DFT results

We ran r²SCAN on lutetium borate (P-62c, #190) and found that its V/N is 12.2 Å³/atom. In the lab, LuBO3 (R-3c) shows a volume of 11.31 Å³/atom (diffraction).
We ran r²SCAN on U2Re2C3 (C2/m, #12) (no spin) and found that its V/N is 13.1 Å³/atom.